First-principles data

| Compound | Symmetry | System | Method | Remark | Result | measured |
|---|---|---|---|---|---|---|
| LiPd2Sn | Fm-3m, cubic | - | DFT (r2SCAN) | - | density of states within about 0.4 eV of the Fermi level 0.383 states/eV per atom | - |
| CSi7 | R3, rhombohedral | - | GFN1-xTB (tight binding) | - | density of states within about 0.4 eV of the Fermi level 0.218 states/eV per atom | - |
| Al | I4/mmm | - | DFT-PBE | - | density of states within about 0.4 eV of the Fermi level 0.396 states/eV per atom; Drude plasma energy (mean over directions) 12.40 eV; Drude plasma energy (in the basal plane) 12.35 eV; Drude plasma energy (along c) 12.50 eV; resistivity times mean free path, ρλ (mean over directions) 5.080 10⁻¹⁶ Ω m²; resistivity times mean free path, ρλ (in the basal plane) 5.105 10⁻¹⁶ Ω m² | Al (Fm-3m): plasma energy 12.5 eV (298 K, intraband Drude strength, optical), plasma energy 14.98 eV, plasma energy 12.3 eV (Drude fit to optical data), product of resistivity and mean free path 7.6 10⁻¹⁶ Ω m² (single crystal, by Fuchs' model, residual resistivity against thickness) |
| CuInSTe | R3m | - | DFT-PBEsol | - | density of states within about 0.4 eV of the Fermi level 0.279 states/eV per atom | - |
| As2B2InP | P3m1, trigonal | - | DFT-PBEsol | - | density of states within about 0.4 eV of the Fermi level 0.139 states/eV per atom | - |
| Al2In2N3P | Pmm2, orthorhombic | Mg substitutional on Al (next to 2 N), 1 of 8 replaced | optB88-vdW | - | density of states within about 0.4 eV of the Fermi level 0.095 states/eV per atom | - |
| Au5Sb | R32, rhombohedral | Bi substitutional on Sb, 1 of 4 replaced | DFT (LDA) | - | density of states within about 0.4 eV of the Fermi level 0.289 states/eV per atom | - |
| HfTiS2Se2 | Pm | neutral Se-on-S antisite (next to 2 Hf and 1 Ti), 24-atom cell | DFT (LDA) | doubtful | density of states within about 0.4 eV of the Fermi level 0.206 states/eV per atom | - |
| C4Nb2TaTi | P2/m, monoclinic | neutral Ta-site vacancy, supercell size: 32 atoms | optB86b-vdW | - | density of states within about 0.4 eV of the Fermi level 0.292 states/eV per atom | - |
| C5Hf4Ti | C2/m, monoclinic | Nb substitutional on Hf (site 2 of 2), 1 of 12 replaced | vdW-DF-cx | - | density of states within about 0.4 eV of the Fermi level 0.171 states/eV per atom | - |
| Si8TaW3 | Cmmm, orthorhombic | Al substitutional on Si (next to 5 Si, 1 Ta and 4 W), 1 of 24 replaced | DFT-PBEsol | - | density of states within about 0.4 eV of the Fermi level 0.248 states/eV per atom | - |
| Si2TaTi | Pmmm, orthorhombic | - | DFT-PBE | - | density of states within about 0.4 eV of the Fermi level 0.535 states/eV per atom; energy of mixing from TiSi and TaSi in the Cmmm structure -1.371 meV/atom | - |
| YCuAs2 | P4/nmm | neutral Y vacancy, 32-atom cell | DFT (r2SCAN) | - | density of states within about 0.4 eV of the Fermi level 0.333 states/eV per atom | - |
| Mn2Co2N | Cmmm | neutral Co vacancy, 25-atom cell | DFT-PBEsol | - | density of states within about 0.4 eV of the Fermi level 0.875 states/eV per atom; spin polarisation near the Fermi level 17.33 %; net spin moment of the cell 31.61 μB; largest spin moment on one atom 2.205 μB | - |
| Al3AsInN2P | Pm, monoclinic | - | DFT-PBE | - | density of states within about 0.4 eV of the Fermi level 0.092 states/eV per atom; energy of mixing from InAl3N2P2 and InAl3N2As2 in the Pm structure 3.028 meV/atom | - |
| TiB (titanium monoboride) | Pnma, orthorhombic | - | DFT (r2SCAN) | - | density of states within about 0.4 eV of the Fermi level 0.488 states/eV per atom | - |
| CoNiPt | P3m1, trigonal | Cu substitutional on Pt, 1 of 9 replaced | DFT (r2SCAN) | - | density of states within about 0.4 eV of the Fermi level 1.020 states/eV per atom; spin polarisation near the Fermi level -66.56 %; net spin moment of the cell 26.89 μB; largest spin moment on one atom 2.113 μB | - |
| MoSSe3Ta | P3m1, trigonal | P substitutional on S, 1 of 4 replaced | SCAN | - | density of states within about 0.4 eV of the Fermi level 0.347 states/eV per atom | - |
| AlAsGaN | R3m, rhombohedral | - | PBE+D3 | - | density of states within about 0.4 eV of the Fermi level 0.156 states/eV per atom | - |
| C5GeSn6 | P3m1, trigonal | B substitutional on C (site 5 of 5), 1 of 15 replaced | DFT (LDA) | - | density of states within about 0.4 eV of the Fermi level 0.077 states/eV per atom | - |
| alpha-ThSi2-type LaSi2 | I41/amd | Hf substituting for La, 1 in 10 | DFT-PBE | - | density of states within about 0.4 eV of the Fermi level 0.526 states/eV per atom | - |
| B4Mn4TiV3 | Amm2, orthorhombic | - | DFT-PBEsol | - | density of states within about 0.4 eV of the Fermi level 0.854 states/eV per atom; spin polarisation near the Fermi level 2.66 %; largest spin moment on one atom 0.416 μB | - |
| Heusler LiPd2Ge | Fm-3m | - | DFT (r2SCAN) | - | density of states within about 0.4 eV of the Fermi level 0.429 states/eV per atom | - |
| GaRhTh | P-62m, hexagonal | - | r2SCAN+SOC | - | density of states within about 0.4 eV of the Fermi level 0.598 states/eV per atom | - |